Calculated properties

Compound, Symmetry, Functional, Remark, Result, experiment
TlIF4, C2/m, DFT-HSE06, -, optical permittivity ε_opt 2.49; wavenumber of the lowest optical phonon at the Γ point 38 cm-1; wavenumber of the highest vibrational mode at the Brillouin zone center with TO–LO splitting 529 cm-1, -
Hg₂SnSe₄, I-4, r²SCAN+rVV10, -, average volume per atom 28 Å³/atom, volume = 27.55 Å³/atom (diffraction)
neodymium tantalate (NdTaO₄), P2₁, DFT-HSE06, 4f levels left out, calculated bandgap energy 5.0 eV, -
Mg₃SnI₆Cl₂, P-3m1, r²SCAN+rVV10 with independent particles and G0W0's gap, -, IPA optical dielectric constant 4.27; reciprocal dispersive power 19.5; variation of the optical absorption onset with polarisation 0.10 eV, -
Cs₂TaO₃F, P1, r²SCAN+rVV10, -, calculated bandgap energy 2.8 eV, -
BaTlSn, P3m1, DFT-r2SCAN, -, minimum over directions of the r2SCAN phonon-limited resistivity ρ at room temperature 84.46 uOhm cm; r2SCAN electrical resistivity anisotropy ratio (max/min) 1.12; electron-phonon resistivity at 77 K in the Ziman approximation 20.92 uOhm cm; r2SCAN phonon-limited TCR at room temperature 0.34 % per K; Drude relaxation time at room temperature (r2SCAN) 5.2 fs; r2SCAN plasma frequency 3.29 eV, -
CuHgSBr, Pmma, r²SCAN+D4, -, mass per unit volume 6.60 g/cm^3; E_hull (compound itself excluded from the hull) 26 meV/atom, "CuHgSBr (orthorhombic): density = 6.58 g/cm³ (295 K, calculated from X-ray cell)"
BiSn₂Te₂, R-3m, DFT-r2SCAN, -, average volume per atom 32 Å³/atom, -
TaPb₇Se₂, P3m1, r²SCAN+rVV10, -, heat of formation -0.3 eV per atom, -
ScGaSb₂O₆, R3, r²SCAN+rVV10, -, mass per unit volume 4.92 g/cm^3; E_hull (compound itself excluded from the hull) 55 meV/atom; crystal binding energy relative to isolated atoms 5.18 eV per atom, -
KZn4Sb3O12, R3, "r²SCAN, of the electrons alone, at long wavelengths", -, index of refraction (n) 1.934; birefringence Δn 0.017, -
InSnO3F, Amm2, r²SCAN+rVV10 with independent particles and HSE06's gap, -, IPA optical dielectric constant 3.45; reciprocal dispersive power 23.9; variation of the optical absorption onset with polarisation 0.74 eV; photovoltaic efficiency limit for an absorber thickness of 500 nm 3.7 %; α(589 nm) 0.00 per μm, -